DFT results

Ni3Sn in P63/mmc | r²SCAN | net magnetization: 0.0 Bohr magnetons per atom
cubic rubidium hexaiodoplatinate(IV) | PBE | net magnetization: 0.0 Bohr magnetons per atom
IrO2F2 in Cc, No. 9, transition: Néel | r²SCAN linear response, Monte Carlo | antiferromagnetic ordering temperature T_N from linear-response exchange parameters: 106 K
Ac2CoCrO6 in R-3, No. 148, transition: Curie | r²SCAN linear response, Monte Carlo | Curie point from linear-response theory: 147 K
Ca3Fe8Ge2As6 in Amm2, No. 38 | r²SCAN | cell volume per atom: 18 Å³ per atom
AgSbS2 in Fd-3m | HSE06 | calculated electronic band gap: 0.9 eV; vs observed: AgSbS2 (miargyrite, monoclinic, Cc): band gap = 1.72 eV (powder, diffuse reflectance spectroscopy)
Sc5Rh2In4 in Pbam, No. 55 | r²SCAN | E_f: -0.8 eV per atom
RbVBr3 in P63/mmc | r²SCAN+rVV10 | E_f: -1.6 eV per atom
Sr2AuAs in P2_1/m, No. 11 | r²SCAN | E_f: -1.1 eV per atom
Mn4Al3Si5 in P4mm, No. 99 | PBEsol (remark: the magnetic order is undecided) | net magnetization: 0.1 Bohr magnetons per atom
CsAuSb in Cmce, No. 64 | r²SCAN | cell volume per atom: 39 Å³ per atom
NiFeO(PO4) in Pnma, No. 62 | r²SCAN+U | net magnetization: 0.0 Bohr magnetons per atom